compound & space group & measured & method & remark & result \\
\hline
ClH$_{3}$LiN & Pmn2$_{1}$ & ClH3LiN (phase not stated): formation enthalpy = -121.1 kcal/mol (single crystal) & r2SCAN+rVV10 & - & heat of formation -1.0 eV/atom \\
Ta2VO6 & P42/mnm & - & r2SCAN+U & - & ρ$_{calc}$ 8.09 g/cc; energy above the convex hull of competing phases -60 meV atom⁻¹ \\
TlV5S8 & C2/m & TlV5S8 (C2): volume = 17.02 Å³/atom (diffraction) & PBEsol & - & volume per atom 16 Å3/atom \\
AuLa & Pnma & - & r2SCAN & - & heat of formation -0.9 eV/atom \\
As$_{4}$CdMgSi$_{2}$ & I$\bar{4}$ & - & HSEsol & - & heat of formation -0.3 eV/atom \\
LiHfRhSn & F-43m & - & HSE06 & - & theoretical band gap 1.7 eV \\
PtCuAl & P-3m1 & - & r2SCAN & - & volume per atom 14 Å3/atom \\
KMn2PS & I4mm & - & r2SCAN & - & volume per atom 22 Å3/atom \\
CsO$_{8}$P$_{2}$Ru & C2/m & - & r2SCANh & - & theoretical band gap 2.0 eV \\
HgIn$_{3}$Na$_{2}$ & P3m1 & - & r2SCAN & - & volume per atom 26 Å3/atom \\
ClInO & Pmmn & - & HSEsol & - & magnetization M 0.0 μB/atom \\
PuMn2Ge2 & I4/mmm & - & r2SCAN & - & volume per atom 19 Å3/atom \\
Na$_{3}$P & Fm$\bar{3}$m & - & LAK & - & magnetization M 0.0 μB/atom \\
Ba$_{3}$Se$_{5}$Tl$_{4}$ & R$\bar{3}$m & - & r2SCAN+rVV10 & - & magnetization M 0.0 μB/atom \\
CsMo$_{2}$NbS$_{6}$ & P$\bar{6}$2m & - & r2SCAN+rVV10 & - & shear modulus 24 GPa; E-modulus 62 GPa \\
ThNBr & P4/nmm & - & r2SCAN+rVV10 & - & magnetization M 0.0 μB/atom \\
AlB4O6N & P63mc & - & r2SCAN & - & volume per atom 8 Å3/atom \\
TbB2 & P6/mmm & - & PBE & 4f moments left out & magnetization M 0.0 μB/atom \\
H$_{6}$HgK$_{2}$Ni & Fm$\bar{3}$m & - & r2SCAN+rVV10 & - & magnetization M 0.0 μB/atom \\
AsCd$_{2}$P$_{3}$ & Pc & - & HSE06 & - & theoretical lowest direct bandgap 2.37 eV \\
CdCl$_{2}$OPb & C2/m & - & HSE06 & - & theoretical lowest direct bandgap 3.83 eV; ρ$_{calc}$ 5.95 g/cc; energy above the convex hull of competing phases 10 meV atom⁻¹ \\
TaNF & P-6m2 & - & r2SCAN & - & ρ$_{calc}$ 9.81 g/cc; energy above the convex hull of competing phases 102 meV atom⁻¹; cohesive energy E$_{c}$ 6.62 eV/atom; total DOS at the Fermi energy 0.11 per eV per atom \\
As$_{4}$Ir$_{3}$Os$_{3}$Sr & P$\bar{6}$m2 & - & PBE & - & magnetization M 0.0 μB/atom \\
MnTi3O6 & P1 & - & HSE06 & - & Heyd–Scuseria–Ernzerhof (HSE06) energy gap E$_{g}$ 1.44 eV \\